First-principles data

BiMg₂SbO₆ (#148); TM (remark: doubtful: it includes the strain energy of another functional's geometry); formation energy: -2.0 eV/atom
TaNb2MoCo2 (Fmm2); r2SCAN; electron-phonon coupling constant λ: 0.513; electrons' mean free path at 300 K: 2.509 nm
Li2ThSnSe4 (P2/m); rVV10; volume: 26 Å³/atom
Be5Zr (P6/mmm); PBEsol; formation energy: -0.2 eV/atom
SrLi2PtPb (I4mm); HSE06; formation energy: -0.5 eV/atom
Al₂Hg (#225); WC; density of states within about 0.4 eV of the Fermi level: 0.253 states/eV per atom
MnBaGe (#129), (100) plane strained biaxially by -3%; PBEsol (remark: doubtful: this method may have relaxed the cell to another structure than the given one); volume: 26 Å³/atom; vs lab value: unstrained MnBaGe (P4/nmm): volume = 26.93 Å³/atom (diffraction)
MnNbTa (#74); WC (remark: doubtful: it includes the strain energy of another functional's geometry); formation energy: 0.0 eV/atom